{"formula": "monoclinic Ag2 Cd1 S1 Se3 Si1", "sg": "Cm, monoclinic", "case": "Cu atom occupying a Cd lattice site, 1 out of 4", "xc": "r²SCAN+D4", "remark": "doubtful: the moment doesn't fit the electron count, so bands are partly filled on this k-mesh", "computed max. energy gap near EF [eV]": 0.986, "computed energy separation between the highest filled and lowest empty states [eV]": 0.000}
{"formula": "FrPbF3", "sg": "R3c", "case": "Bi substituting for Pb, 1 in 6", "xc": "B1WC", "computed max. energy gap near EF [eV]": 1.988, "computed energy separation between the highest filled and lowest empty states [eV]": 1.501, "net spin magnetic moment per cell [Bohr magnetons]": 1, "maximum site-projected spin moment [Bohr magnetons]": 0.380}
{"formula": "monoclinic La2 O6 Pt1 Zn1", "sg": "C2/m, monoclinic", "xc": "HSE06", "computed max. energy gap near EF [eV]": 3.362, "computed energy separation between the highest filled and lowest empty states [eV]": 3.362}
{"formula": "CsAgAu2Se2", "sg": "C2/m", "case": "neutral Au-on-Ag antisite, 36-atom cell", "xc": "LC-ωPBE", "computed max. energy gap near EF [eV]": 6.660, "computed energy separation between the highest filled and lowest empty states [eV]": 6.660}
{"formula": "monoclinic In1 N4 Sc2 Y1", "sg": "P2/m, monoclinic", "xc": "HSE06", "computed max. energy gap near EF [eV]": 1.868, "computed energy separation between the highest filled and lowest empty states [eV]": 1.868}
{"formula": "monoclinic F5 La1 Mn1", "sg": "C2/c, monoclinic", "xc": "HSE06", "remark": "not the ground state", "computed max. energy gap near EF [eV]": 4.897, "computed energy separation between the highest filled and lowest empty states [eV]": 4.897, "maximum site-projected spin moment [Bohr magnetons]": 4.412}
{"formula": "tetragonal In3 N6 Sc2 Y1", "sg": "P4mm, tetragonal", "case": "neutral In-on-Y antisite defect, supercell of 48 atoms", "xc": "r²SCAN0", "computed max. energy gap near EF [eV]": 2.528, "computed energy separation between the highest filled and lowest empty states [eV]": 2.528}
{"formula": "monoclinic As1 Hg3 S3 Se11 Zn12", "sg": "Cm, monoclinic", "xc": "MS-B86bl", "computed max. energy gap near EF [eV]": 0.585, "computed energy separation between the highest filled and lowest empty states [eV]": 0.000}
{"formula": "rock-salt MgSe", "sg": "Fm-3m, cubic", "case": "Cd atom occupying a Mg lattice site, 1 out of 27", "xc": "HSE06", "computed max. energy gap near EF [eV]": 2.707, "computed energy separation between the highest filled and lowest empty states [eV]": 2.707, "expt.": "undoped MgSe (zinc blende, F-43m): band gap = 4.05 eV (300 K)"}
{"formula": "monoclinic ordered Ge0.9Si0.1", "sg": "Cm, monoclinic", "case": "Sb atom occupying a Ge lattice site (site 4 of 9), 1 out of 45", "xc": "r2SCAN", "computed max. energy gap near EF [eV]": 0.506, "computed energy separation between the highest filled and lowest empty states [eV]": 0.000}
{"formula": "rhombohedral Ir1 K1 S2", "sg": "R-3m, rhombohedral", "case": "neutral interstitial S, supercell of 28 atoms", "xc": "TPSS", "computed max. energy gap near EF [eV]": 1.431, "computed energy separation between the highest filled and lowest empty states [eV]": 1.431}
{"formula": "trigonal Hg3 S3 Se5 Zn5", "sg": "P3m1, trigonal", "xc": "r²SCAN+D4", "computed max. energy gap near EF [eV]": 0.372, "computed energy separation between the highest filled and lowest empty states [eV]": 0.372}
{"formula": "Cd2Zn2S3Se", "sg": "R3m", "xc": "HSE06", "computed max. energy gap near EF [eV]": 2.203, "computed energy separation between the highest filled and lowest empty states [eV]": 2.203}
{"formula": "breathing pyrochlore CuGaCr4S8", "case": "neutral Cu-on-S antisite defect (next to 3 Cr and 1 Cu), supercell of 28 atoms", "xc": "HSE03", "remark": "not the ground state; doubtful: the moment doesn't fit the electron count, so bands are partly filled on this k-mesh", "computed max. energy gap near EF [eV]": 0.784, "computed energy separation between the highest filled and lowest empty states [eV]": 0.000, "net spin magnetic moment per cell [Bohr magnetons]": 24.5, "maximum site-projected spin moment [Bohr magnetons]": 3.258}
{"formula": "LaPbSbO6", "sg": "P312", "xc": "PBEsol", "computed max. energy gap near EF [eV]": 2.189, "computed energy separation between the highest filled and lowest empty states [eV]": 2.189}
{"formula": "Co-åkermanite (Ca2CoSi2O7)", "xc": "DD-r²SCANH", "computed max. energy gap near EF [eV]": 5.992, "computed energy separation between the highest filled and lowest empty states [eV]": 5.992, "maximum site-projected spin moment [Bohr magnetons]": 2.646, "expt.": "ordered moment = 3.1 μB (for Co, give or take 0.2, at 2 K, by neutron diffraction, on a single crystal)"}
{"formula": "Cd4SnGeO8", "sg": "F-43m", "case": "neutral Sn vacancy, 56-atom cell", "xc": "r²SCAN+D3(BJ)", "computed max. energy gap near EF [eV]": 0.635, "computed energy separation between the highest filled and lowest empty states [eV]": 0.000}
{"formula": "trigonal Cs3 F1 H2", "sg": "P-3m1, trigonal", "xc": "PBEsol", "computed max. energy gap near EF [eV]": 2.637, "computed energy separation between the highest filled and lowest empty states [eV]": 2.637}
{"formula": "gamma-Ni2SiO4", "case": "Ag atom occupying a Ni lattice site, 1 out of 8", "xc": "HISS", "remark": "doubtful", "computed max. energy gap near EF [eV]": 2.350}
{"formula": "CaGe2O5", "sg": "Pbam", "case": "Ga substituting for Ge (5-fold site), 1 in 8", "xc": "HSE06", "remark": "doubtful", "computed max. energy gap near EF [eV]": 2.389, "computed energy separation between the highest filled and lowest empty states [eV]": 1.985}
{"formula": "wolframite-type GaTaO4", "sg": "P2/c", "case": "Bi substituting for Ga, 1 in 4", "xc": "LMBJ", "computed max. energy gap near EF [eV]": 3.723, "computed energy separation between the highest filled and lowest empty states [eV]": 3.723, "expt.": "undoped GaTaO4 (P2/c): band gap = 4.61 eV (powder, diffuse reflectance)"}
{"formula": "brownmillerite Ca2Al2O5", "case": "Zr atom occupying a Ca lattice site, 1 out of 8", "xc": "HSE06", "computed max. energy gap near EF [eV]": 3.550, "computed energy separation between the highest filled and lowest empty states [eV]": 1.210, "net spin magnetic moment per cell [Bohr magnetons]": 2, "maximum site-projected spin moment [Bohr magnetons]": 0.724}
{"formula": "triclinic B2 K2 S7", "sg": "P-1, triclinic", "case": "neutral vacancy on the K sublattice, supercell of 44 atoms", "xc": "HSE06", "computed max. energy gap near EF [eV]": 3.326, "computed energy separation between the highest filled and lowest empty states [eV]": 0.055, "net spin magnetic moment per cell [Bohr magnetons]": 1, "maximum site-projected spin moment [Bohr magnetons]": 0.067}
{"formula": "InGa3P3As", "sg": "R3m", "case": "neutral As-on-In antisite, 32-atom cell", "xc": "TASK", "computed max. energy gap near EF [eV]": 0.712, "computed energy separation between the highest filled and lowest empty states [eV]": 0.712}